compound; space group; functional; result; lab value
WCaBa₂O₆; I4/m; PBE; "lattice constant a 5.970 Å; lattice constant c 8.529 Å; density 6.496 g/cm³; mean distance to the nearest neighbour 2.154 Å"; a = 5.937, c = 8.402 Å (diffraction)
Al₂GaScN₄; P3m1; GW (G0W0@PBEsol); calculated band gap 4.4 eV; -